Relaxed structures from a DFT study of Cu on Ca's site in CaF2 (Fm-3m)

They can include metastable forms and reference structures, such as a clean host or a free molecule. Learned potentials proposed many of the starting structures, and made any amorphous part.

A periodic cell (Ca19CuF40, charge +1), relaxed in DD-RSH-CAM with forces of up to 0.12 eV/Å left:
60
Lattice="-2.7192 5.4383 8.1575 8.1575 5.4383 2.7192 -8.1575 5.4383 -2.7192" pbc="T T T"
F -4.245 4.07 -1.342
F -6.65 7.035 -1.283
Cu 0.001 0.001 0.001
Ca -2.829 2.813 0.022
Ca 0 5.439 0.001
Ca -5.462 5.554 0.016
Ca -2.758 8.092 0.004
F 0.951 9.987 1.211
F -4.103 4.12 1.346
F -1.401 3.901 1.424
F 4.027 4.109 1.363
F 1.325 4.244 1.391
F -1.344 6.667 1.357
F -6.801 6.836 1.414
F -4.086 6.798 1.426
F 1.419 6.993 1.35
F -1.495 9.336 1.383
F -4.134 9.519 1.364
Ca 2.741 5.452 2.745
Ca -0.061 8.159 2.715
Ca -2.73 10.779 2.718
Ca 0.078 2.776 2.778
Ca -2.718 5.421 2.768
Ca -5.429 8.161 2.752
F 7.2 6.376 3.886
F 1.353 9.536 3.946
F -1.374 12.233 3.939
F -4.085 12.194 4.044
F 1.367 4.121 4.115
F -1.353 6.806 4.053
F 1.385 6.823 4.059
F 4.207 6.813 4.073
F -6.925 9.505 4.084
F -4.102 9.494 4.099
F -1.365 9.511 4.106
F -1.343 4.083 4.221
F -4.07 6.78 4.212
F -9.917 9.941 4.274
Ca 0.012 5.538 5.44
Ca -2.656 8.156 5.444
Ca 2.711 8.156 5.408
Ca -5.458 10.865 5.415
Ca 0.003 10.894 5.391
Ca -2.797 13.541 5.381
F 1.369 9.519 6.733
F 4.083 9.481 6.744
F -1.316 12.415 6.736
F 1.417 6.796 6.795
F -1.222 6.98 6.776
F -4.135 9.323 6.808
F -1.374 9.65 6.802
F -4.042 12.072 6.767
F -6.745 12.208 6.797
F 1.385 12.197 6.813
F -3.668 6.329 6.95
Ca 2.745 10.762 8.143
Ca 0.112 13.505 8.136
Ca 0.042 8.225 8.153
F 3.933 9.281 9.442
F 1.527 12.246 9.501
